DFT results

formula  space group  case  theory  remark  result  measured
CrPt9Au2  P4/mmm  -  DFT-r2SCAN  doubtful  elastic constant C44 69.03 GPa; Poisson's ratio (Hill average) 0.380; longitudinal speed of sound in a polycrystal 4.031 km/s; transverse speed of sound in a polycrystal 1.773 km/s; elastic Debye temperature 239.2 K  -
FeCo9Pd2  P3m1  -  EAM (force field)  -  elastic constant C44 52.02 GPa; Poisson's ratio (Hill average) 0.356; longitudinal speed of sound in a polycrystal 5.156 km/s; transverse speed of sound in a polycrystal 2.440 km/s; elastic Debye temperature 358.0 K  -
In$_7$AlN$_4$P$_4$  P3m1  -  PET-OMat-S (machine-learned potential)  -  elastic constant C44 27.78 GPa; Poisson's ratio (Hill average) 0.314; Vickers hardness (empirical estimate) 5.159 GPa; longitudinal speed of sound in a polycrystal 4.932 km/s; transverse speed of sound in a polycrystal 2.571 km/s; elastic Debye temperature 314.0 K  -
In$_2$GaPSb$_2$  I-4m2  -  MACE-MPA-0 (machine-learned potential)  -  elastic constant C44 31.58 GPa; Poisson's ratio (Hill average) 0.306; Vickers hardness (empirical estimate) 3.348 GPa; longitudinal speed of sound in a polycrystal 3.909 km/s; transverse speed of sound in a polycrystal 2.068 km/s; elastic Debye temperature 219.9 K  -
intermetallic V$_2$PdAg  P4/mmm  -  PET-OMat-S (machine-learned potential)  -  elastic constant C44 90.57 GPa; Poisson's ratio (Hill average) 0.327  -
MgHg$_3$S$_2$Se$_2$  R3m  same cell size and shape as MgCd$_3$S$_2$Se$_2$  DFT-r2SCAN  -  elastic constant C44 12.52 GPa; Poisson's ratio (Hill average) 0.388; longitudinal speed of sound in a polycrystal 3.419 km/s; transverse speed of sound in a polycrystal 1.465 km/s; elastic Debye temperature 165.5 K  -
Mn$_5$B$_3$ (manganese boride)  I4/mcm  -  MACE-MPA-0 (machine-learned potential)  -  elastic constant C44 188.8 GPa; Poisson's ratio (Hill average) 0.216; longitudinal speed of sound in a polycrystal 8.047 km/s; transverse speed of sound in a polycrystal 4.841 km/s; elastic Debye temperature 775.2 K  -
Zn4SSeTe2  P-4m2  -  Stillinger-Weber (force field)  -  elastic constant C44 37.42 GPa; Poisson's ratio (Hill average) 0.323; longitudinal speed of sound in a polycrystal 4.903 km/s; transverse speed of sound in a polycrystal 2.505 km/s; elastic Debye temperature 286.1 K  -
FeBaSeO6  No. 149  in the BaFeTeO6 lattice  PET-OMat-S+D3(BJ) (machine-learned potential)  -  elastic constant C44 30.55 GPa; Poisson's ratio (Hill average) 0.289; longitudinal speed of sound in a polycrystal 5.029 km/s; transverse speed of sound in a polycrystal 2.741 km/s; elastic Debye temperature 367.4 K  -
Pt  Fm-3m  -  AM05  -  elastic constant C44 90.89 GPa; Poisson's ratio (Hill average) 0.383; longitudinal speed of sound in a polycrystal 4.251 km/s; transverse speed of sound in a polycrystal 1.854 km/s; elastic Debye temperature 253.3 K  C44 77 GPa (extrapolated to 0 K), Poisson's ratio 0.377 (293 K), longitudinal speed of sound 3.96 km/s (298 K), transverse speed of sound 1730 m/s (293 K), Debye temperature 235 K (from the heat capacity)
TiMnPd6  P4/mmm  -  PET-OMat-S (machine-learned potential)  -  elastic constant C44 94.91 GPa; Poisson's ratio (Hill average) 0.310; longitudinal speed of sound in a polycrystal 4.904 km/s; transverse speed of sound in a polycrystal 2.572 km/s; elastic Debye temperature 346.6 K  -
Ta$_6$FeP$_2$ (tantalum iron phosphide)  P-62m  -  MACE-MPA-0 (machine-learned potential)  -  elastic constant C44 91.35 GPa; Poisson's ratio (Hill average) 0.354; longitudinal speed of sound in a polycrystal 4.843 km/s; transverse speed of sound in a polycrystal 2.303 km/s; elastic Debye temperature 309.6 K  -
intermetallic TaTiW$_2$  Fm-3m  -  DFT-r2SCAN  -  elastic constant C44 62.08 GPa; Poisson's ratio (Hill average) 0.375; longitudinal speed of sound in a polycrystal 4.528 km/s; transverse speed of sound in a polycrystal 2.022 km/s; elastic Debye temperature 267.2 K  -
Cd$_3$WN$_4$ (cadmium tungsten nitride)  I-42m  -  MACE-MPA-0 (machine-learned potential)  -  elastic constant C44 44.07 GPa; Poisson's ratio (Hill average) 0.369; longitudinal speed of sound in a polycrystal 4.520 km/s; transverse speed of sound in a polycrystal 2.059 km/s; elastic Debye temperature 275.4 K  -
In8P7Sb  P-4m2  on the lattice of In8As7Sb  GFN1-xTB (tight binding)  -  elastic constant C44 29.33 GPa; Poisson's ratio (Hill average) 0.299; longitudinal speed of sound in a polycrystal 4.181 km/s; transverse speed of sound in a polycrystal 2.238 km/s; elastic Debye temperature 242.5 K  -
Li4MnPd5  P4/mmm  -  SevenNet-l3i5 (machine-learned potential)  not the ground state  elastic constant C44 56.15 GPa; Poisson's ratio (Hill average) 0.342; longitudinal speed of sound in a polycrystal 4.120 km/s; transverse speed of sound in a polycrystal 2.018 km/s; elastic Debye temperature 281.6 K  -
YTiVIr2  I-4m2  -  PET-OMAD-S (machine-learned potential)  -  elastic constant C44 43.94 GPa; Poisson's ratio (Hill average) 0.364; longitudinal speed of sound in a polycrystal 4.625 km/s; transverse speed of sound in a polycrystal 2.138 km/s; elastic Debye temperature 273.1 K  -
intermetallic Co$_6$NiTa$_2$Sn$_2$  P3m1  -  MACE-MPA-0 (machine-learned potential)  -  elastic constant C44 30.45 GPa; Poisson's ratio (Hill average) 0.419; longitudinal speed of sound in a polycrystal 4.541 km/s; transverse speed of sound in a polycrystal 1.694 km/s; elastic Debye temperature 237.6 K  -
HfZrTi$_2$Pd$_4$Cu$_4$In$_4$  I-42m  -  PET-OMat-S (machine-learned potential)  -  elastic constant C44 62.21 GPa; Poisson's ratio (Hill average) 0.374  -
In$_2$GaAlSb$_4$ (indium gallium aluminum antimonide)  P3m1  -  PET-OMAD-S (machine-learned potential)  -  elastic constant C44 19.43 GPa; Poisson's ratio (Hill average) 0.287; Vickers hardness (empirical estimate) 3.331 GPa; longitudinal speed of sound in a polycrystal 3.719 km/s; transverse speed of sound in a polycrystal 2.034 km/s; elastic Debye temperature 213.4 K  -
intermetallic Zr$_5$Ni$_4$Al  P4/m  -  EAM (force field)  -  elastic constant C44 77.88 GPa; Poisson's ratio (Hill average) 0.370; longitudinal speed of sound in a polycrystal 4.799 km/s; transverse speed of sound in a polycrystal 2.183 km/s; elastic Debye temperature 285.4 K  -
In5Ga3N4As4  R3m  -  PET-MAD-S 1.6 (machine-learned potential)  -  elastic constant C44 32.91 GPa; Poisson's ratio (Hill average) 0.319; Vickers hardness (empirical estimate) 5.393 GPa; longitudinal speed of sound in a polycrystal 4.717 km/s; transverse speed of sound in a polycrystal 2.432 km/s; elastic Debye temperature 300.8 K  -
C15 HfFe2  Fd-3m  -  DFT-PBEsol  -  elastic constant C44 102.8 GPa; largest spin moment on one atom 1.773 μB; Poisson's ratio (Hill average) 0.294; longitudinal speed of sound in a polycrystal 5.046 km/s; transverse speed of sound in a polycrystal 2.727 km/s; elastic Debye temperature 379.7 K  -
RhSi2  Fm-3m  -  DFT-r2SCAN  -  elastic constant C44 30.04 GPa; Poisson's ratio (Hill average) 0.449; longitudinal speed of sound in a polycrystal 5.794 km/s; transverse speed of sound in a polycrystal 1.756 km/s; elastic Debye temperature 241.6 K  -
intermetallic Ta$_4$V$_5$  P-3m1  -  SevenNet-0 (machine-learned potential)  -  elastic constant C44 39.37 GPa; Poisson's ratio (Hill average) 0.407; longitudinal speed of sound in a polycrystal 4.686 km/s; transverse speed of sound in a polycrystal 1.856 km/s; elastic Debye temperature 249.9 K  -
La$_3$In$_3$ZrTe$_8$ (lanthanum indium zirconium telluride)  R-3m  -  DFT-PBEsol  -  elastic constant C44 26.18 GPa; Poisson's ratio (Hill average) 0.209; longitudinal speed of sound in a polycrystal 2.954 km/s; transverse speed of sound in a polycrystal 1.792 km/s; elastic Debye temperature 179.4 K  -
intermetallic Ir$_2$Co$_5$Ni$_3$  P3m1  -  PET-OMat-S (machine-learned potential)  -  elastic constant C44 79.61 GPa; Poisson's ratio (Hill average) 0.292; longitudinal speed of sound in a polycrystal 5.332 km/s; transverse speed of sound in a polycrystal 2.887 km/s; elastic Debye temperature 420.5 K  -
intermetallic LaPdCuGa  R3m  -  PET-OMat-S (machine-learned potential)  -  elastic constant C44 19.62 GPa; Poisson's ratio (Hill average) 0.340; longitudinal speed of sound in a polycrystal 3.788 km/s; transverse speed of sound in a polycrystal 1.867 km/s; elastic Debye temperature 227.9 K  -
Y$_4$SeS$_2$  R-3m  -  MACE-MPA-0 (machine-learned potential)  -  elastic constant C44 41.59 GPa; Poisson's ratio (Hill average) 0.267; longitudinal speed of sound in a polycrystal 4.950 km/s; transverse speed of sound in a polycrystal 2.791 km/s; elastic Debye temperature 319.1 K  -
NaCuSe (sodium copper selenide)  P6$_3$/mmc  -  SevenNet-l3i5 (machine-learned potential)  -  elastic constant C44 9.42 GPa; Poisson's ratio (Hill average) 0.308; longitudinal speed of sound in a polycrystal 3.823 km/s; transverse speed of sound in a polycrystal 2.015 km/s; elastic Debye temperature 245.6 K  -
RaAgSF  P4/nmm  -  PET-MAD-S 1.6 (machine-learned potential)  -  elastic constant C44 21.22 GPa; Poisson's ratio (Hill average) 0.337; longitudinal speed of sound in a polycrystal 3.268 km/s; transverse speed of sound in a polycrystal 1.621 km/s; elastic Debye temperature 190.3 K  -
Mg$_3$HgZnTe$_5$ (magnesium mercury zinc telluride)  R3m  -  PET-MAD-S 1.6 (machine-learned potential)  -  elastic constant C44 11.79 GPa; Poisson's ratio (Hill average) 0.336; longitudinal speed of sound in a polycrystal 3.385 km/s; transverse speed of sound in a polycrystal 1.683 km/s; elastic Debye temperature 175.3 K  -